Task: estimate the HSE06 result for Hf2WNi4Ge4 (Immm, no. 71).
Answer: volume 14 Å³/atom

Task: estimate the SCAN result for NbCo2Sb (Fm-3m).
Answer: volume 15 Å³/atom

Q: What does r2SCAN give for Ca2IrNi3P4 (P-4m2, no. 115) (at 16 GPa)?
A: The volume is 13 Å³/atom.

Task: estimate the r2SCAN result for MoRuSi (Pnma).
Answer: volume 14 Å³/atom

Q: What does PBEsol give for VCrB2 (Amm2) (+0.75% biaxial strain in the (001) plane)?
A: The volume is 9 Å³/atom.

Task: estimate the MEAM (force field) result for MnCo7 (Fm-3m, no. 225) (biaxial ε_∥ = +0.5%, (110) plane).
Answer: volume 11 Å³/atom

Task: estimate the r2SCAN result for Sr4In3AuN4 (I4mm, no. 107) (biaxial ε_∥ = +0.75%, (001) plane).
Answer: volume 20 Å³/atom

Task: estimate the BEEF-vdW result for Hf3TiTa4Si4 (Amm2, no. 38) (-3% axial strain in the [010] direction).
Answer: volume 17 Å³/atom

Q: What does r2SCAN give for LaAgSeSO8 (P3m1, no. 156) (biaxial ε_∥ = -2.4%, (0001) plane)?
A: The volume is 15 Å³/atom.

Q: What does WC give for MgSe2 (R-3m, no. 166)?
A: The volume is 25 Å³/atom.

Task: estimate the LDA result for Co2CuAl3 (P4/mmm, no. 123) (biaxial ε_∥ = -0.75%, (100) plane).
Answer: volume 11 Å³/atom

Q: What does rev-vdW-DF2 give for AlBN2 (C2/m)?
A: The volume is 11 Å³/atom.

Q: What does PBEsol give for Zr5Ge3 (P6_3/mcm, no. 193) (at 12 GPa)?
A: The volume is 18 Å³/atom.

Task: estimate the PET-MAD-S 1.6+D3(BJ) (machine-learned potential) result for Ga8Te3Se5 (P3m1, no. 156) (biaxial ε_∥ = +4.5%, (0001) plane).
Answer: volume 28 Å³/atom

Task: estimate the LDA result for C34H42N6NiS4 (P-1) (remark: doubtful: the cell isn't fully relaxed).
Answer: volume 9 Å³/atom
In experiments on it, the volume is 10.96 Å³/atom (296 K, diffraction).

Q: What does MS2 give for hexagonal Fe3Ge (biaxial ε_∥ = -1.2%, (0001) plane)?
A: The volume is 11 Å³/atom.
Measurements on unstrained Fe3Ge (P63/mmc) find a volume of 12.21 Å³/atom (diffraction).

Task: estimate the PBEsol result for Mg5PdIn2 (I4/mmm, no. 139) (biaxial ε_∥ = -0.5%, (001) plane).
Answer: volume 20 Å³/atom

Task: estimate the r2SCAN result for Au4Ag2In3 (C2/m, no. 12).
Answer: volume 20 Å³/atom

Q: What does PBEsol give for Ti3VB4 (Cm, no. 8)?
A: The volume is 10 Å³/atom.

Task: estimate the PBEsol result for LuSc5Se4O4 (P-1, no. 2).
Answer: volume 17 Å³/atom

Task: estimate the HSE06+D3 result for AsCl3 (R-3, no. 148) (at 8 GPa).
Answer: volume 21 Å³/atom

Task: estimate the r2SCAN result for SnPtSe4 (Imma, no. 74).
Answer: volume 26 Å³/atom

Q: What does r²SCAN+D3(BJ) give for ScSe3 (Cmcm, no. 63) (-2.4% axial strain in the [010] direction)?
A: The volume is 21 Å³/atom.

Task: estimate the MACE-MPA-0 (machine-learned potential) result for WNi7 (I4/mmm, no. 139).
Answer: volume 11 Å³/atom